Computed values

Calculations on tetragonal AuPb4Rh (space group I422, No. 97) (+0.8% uniaxial strain along [110]) with PBE yield a density of electronic states g(E) within roughly 0.2 eV on either side of the Fermi level of 0.515 states/eV per atom, a strain energy of 0.298 meV atom⁻¹ and an applied uniaxial stress (σ > 0 for tension) of 0.404 GPa. With PBEsol, we obtain for orthorhombic NbSi6Ta2 (space group C222, No. 21) (on the lattice of NbV2Si6) a density of electronic states g(E) within roughly 0.2 eV on either side of the Fermi level of 0.350 states/eV per atom. With WC, we obtain for a free-standing 2D crystal of ClFeO (remark: not the ground state) a net magnetic moment μ of 1.4 μB per atom. With PBEsol, we obtain for L12 Pd3Mn (space group Pm-3m) a density of electronic states g(E) within roughly 0.2 eV on either side of the Fermi level of 0.946 states/eV per atom, a spin polarisation in the vicinity of the Fermi level of -14.40 % and a largest single-site spin moment (m_max) of 4.108 Bohr magnetons. Measurements on Pd3Mn (long-period Cu3Au-type superlattice, I4/mmm) find an ordered moment of 4.1 μB (powder, for Mn, neutron diffraction). Calculations on rhombohedral MoNa2O6Zr (space group R3, No. 146) with PBE (remark: doubtful) yield a conduction-band effective mass of 0.92 m₀. With PBE, we obtain for tetragonal Al4CuNbRuTi (space group P-4m2, No. 115) (-1.5% uniaxial strain along [100]) a volume of 15 Å^3/atom. With LDA, we obtain for ScInO3 (space group R3c) (remark: doubtful: it includes the strain energy of another functional's geometry) a heat of formation of -2.9 eV/atom. Calculations on hcp Mg with rVV10 yield a density of electronic states g(E) within roughly 0.2 eV on either side of the Fermi level of 0.381 states/eV per atom and a Fermi velocity averaged over the Fermi surface of 10.53 10⁵ m/s. Calculations on tetragonal CdHgTe2 (space group P-4m2, No. 115) with PBEsol yield a lowest ω_opt(Γ) (< 0 if imaginary) of 25.58 cm^-1. Calculations on antifluorite Mg2Si with TPSS yield a lowest ω_opt(Γ) (< 0 if imaginary) of 257.0 cm^-1. Calculations on tetragonal Ba2HfMnO6 (space group P4/mmm, No. 123) (on the lattice of Ba2TiMnO6) with PBEsol yield a net magnetic moment μ of 0.3 μB per atom. Calculations on gupeiite (Fe3Si) with PBE yield a volume of 11 Å^3/atom. In the lab, it shows a volume of 11.24 Å³/atom (diffraction). Calculations on Ti2TaMoAl12 (space group P4/mmm) (+1.5% shear strain between [110] and [001]) with r2SCAN yield an avg. NN distance rNN of 2.689 Å, a shortest Ta nearest-neighbour distance of 2.692 Å and a d_max from Ta to its first coordination shell of 2.884 Å. Calculations on rhombohedral BrO3Rb (space group R3m, No. 160) (on the lattice of CsO3Br) with HSE06 yield a theoretical band gap Eg of 5.5 eV. Calculations on tetragonal Al2LuO6Sc (space group I-42m, No. 121) with PBEsol yield a volume of 10 Å^3/atom. Calculations on monoclinic GeSi3Ti3V (space group Pm, No. 6) with r2SCAN+SOC yield a density of electronic states g(E) within roughly 0.2 eV on either side of the Fermi level of 0.561 states/eV per atom. With PBE, we obtain for orthorhombic GeO8SiSn2 (space group Cmm2, No. 35) a conduction-band effective mass of 0.22 m₀. With PBEsol, we obtain for rhombohedral Cd2MgO4Zn (space group R3m, No. 160) a polycrystalline shear modulus in the Voigt-Reuss-Hill approximation of 26.12 GPa, a VRH Young's modulus of 72.73 GPa, a second-order elastic constant C11 of 150.0 GPa, a second-order elastic constant C12 of 84.12 GPa and a second-order elastic constant C13 of 87.15 GPa. Calculations on rhombohedral Cd7S5Se2 (space group R3m, No. 160) with r2SCAN yield a conduction-band effective mass of 0.13 m₀. With PBE0@PBE, we obtain for Ga2PAs (space group P-4m2) (+0.75% shear strain between [110] and [001]) a theoretical lowest direct band-gap energy E_dir of 2.270 eV. In experiments on GaP0.5As0.5 (alloy, F-43m), the smallest direct gap is 2.04 eV (polycrystal, 1e+17 carriers per cm³, 300 K, electroreflectance). With TPSS, we obtain for WMoS4 (space group P-6m2) (+1% biaxial strain in the (0001) plane) a theoretical band gap Eg of 0.7 eV. When unstrained WMoS4 (alloy, P63/mmc) is measured, the band gap is 1.4 eV (photoluminescence at ambient conditions). With PET-OMAD-S (machine-learned potential), we obtain for B1 BeO an E − EWZ of 427.0 meV atom⁻¹. Calculations on rutile-type F2Fe with WC yield a theoretical lowest direct band-gap energy E_dir of 0.302 eV. With PBEsol, we obtain for monoclinic Bi4Pb7Se13 (space group C2/m, No. 12) (+1% uniaxial strain along [100]) an a of 14.14 Å, a unit cell dimension b of 4.190 Å, a cell length c of 23.36 Å, a theoretical density of 8.006 g/cm³, an avg. NN distance rNN of 2.893 Å and a shortest Se nearest-neighbour distance of 2.777 Å. As measured, Bi4Pb7Se13 (C2/m) has a = 13.991, b = 4.262, c = 23.432 Å (300 K, on the paper's own axes). As measured, unstrained Bi4Pb7Se13 (monoclinic, C2/m) has a density of 8.06 g/cm³ (single crystal, 100 K, calculated from X-ray cell, X-ray diffraction).